crystal; space group; theory; remark; result; experiment
NbFe2Ir5; I4/mmm; r2SCAN; -; "largest atom-resolved magnetic moment 3.15 μ_B; volume magnetization μ_0M 0.00 T; absolute spin polarisation at the Fermi level 0.0 %; lowest energy among non-FM spin configurations, referenced to FM -96 meV per magnetic atom"; -
Chevrel phase LiMo6Se8; R-3; r2SCAN; the magnetic order is undecided; "largest atom-resolved magnetic moment 0.05 μ_B; volume magnetization μ_0M 0.02 T; absolute spin polarisation at the Fermi level 10 %; lowest energy among non-FM spin configurations, referenced to FM 0.0 meV per magnetic atom"; -
cubic NbCu4Cd; F-43m; r2SCAN; -; "largest atom-resolved magnetic moment 0.43 μ_B; volume magnetization μ_0M 0.08 T; absolute spin polarisation at the Fermi level 62 %; lowest energy among non-FM spin configurations, referenced to FM 5.8 meV per magnetic atom"; -
L10 MnIr; -; r2SCAN; -; "largest atom-resolved magnetic moment 3.42 μ_B; volume magnetization μ_0M 0.00 T; absolute spin polarisation at the Fermi level 0.0 %; lowest energy among non-FM spin configurations, referenced to FM -184 meV per magnetic atom"; -
cubic Ce3Te4; I-43d; r2SCAN; -; "largest atom-resolved magnetic moment 1.23 μ_B; volume magnetization μ_0M 0.20 T; absolute spin polarisation at the Fermi level 98 %; lowest energy among non-FM spin configurations, referenced to FM 17 meV per magnetic atom"; ordered moment = 0.66 μB (for Ce, 1.5 K, neutron powder diffraction)
cubic TiNb; Pm-3m; r2SCAN; -; "largest atom-resolved magnetic moment 0.92 μ_B; volume magnetization μ_0M 0.00 T; absolute spin polarisation at the Fermi level 0.0 %; lowest energy among non-FM spin configurations, referenced to FM -38.4 meV per magnetic atom"; -
orthorhombic Ni3FeO4; Fmmm; r2SCAN+U; -; "largest atom-resolved magnetic moment 3.42 μ_B; volume magnetization μ_0M 0.00 T; lowest energy among non-FM spin configurations, referenced to FM -92 meV per magnetic atom"; -
tetragonal LaThZn2; P4/mmm; r2SCAN; the magnetic order is undecided; "largest atom-resolved magnetic moment 0.07 μ_B; volume magnetization μ_0M 0.02 T; absolute spin polarisation at the Fermi level 0.0 %; lowest energy among non-FM spin configurations, referenced to FM 1.2 meV per magnetic atom"; -